How well do first-principles methods describe K2Pd(CN)4 (P21/c)?

Volume: calculated: HSE06 hybrid DFT 21.31 Å³/atom; r2SCAN meta-GGA 20.31 Å³/atom | experiment: 20.44 Å³/atom (diffraction)